Computed values

rigid-ion Morse (force field) gives SnGeO4 (Cmmm) (+2% biaxial strain in the (001) plane) an average volume per atom of 10.9 A^3/atom.
SevenNet-0+D3(BJ) (machine-learned potential) predicts that Sb<sub>4</sub>OSe<sub>4</sub>Te (Cm) has an average volume per atom of 26.7 A^3/atom.
PET-OMat-S (machine-learned potential) predicts that HfTa3CN3 (Amm2) has an average volume per atom of 11.2 A^3/atom.
PET-OMat-S (machine-learned potential) gives 4H-Au (P63/mmc) an average volume per atom of 18.0 A^3/atom. As measured, Au (Fm-3m) has a volume of 16.88 Å³/atom (293 K, diffraction).
DFT-LDA predicts that Sr₂HfRuO₆ (P4/mmm, #123) (remark: doubtful) has an average volume per atom of 12.5 A^3/atom.
PET-OMAD-S (machine-learned potential) predicts that La<sub>2</sub>FeTiS<sub>6</sub> (Fm-3m) (at 6 GPa) has an average volume per atom of 17.8 A^3/atom.
PBEsol+SOC predicts that TlCl (Fm-3m) has an average volume per atom of 31.5 A^3/atom. Measurements on TlCl (Pm-3m) find a volume of 29.68 Å³/atom (diffraction).
DFT (PBEsol) predicts that YSc<sub>2</sub>InN<sub>4</sub> (I-4m2) (-0.8% [110] uniaxial strain) has an average volume per atom of 12.3 A^3/atom.
PET-MAD-S 1.6 (machine-learned potential) gives wurtzite BeTe ((0001) biaxial strain, ε = +1.5%) an average volume per atom of 23.3 A^3/atom.
DFT (PBEsol) gives MgZnO<sub>2</sub> (C2/m) an average volume per atom of 9.5 A^3/atom.
DFT (PBEsol) gives Y2Sc3N5 (Immm) an average volume per atom of 12.5 A^3/atom.
PET-OMAD-S (machine-learned potential) predicts that PbSnSSe (R3m) has an average volume per atom of 33.1 A^3/atom.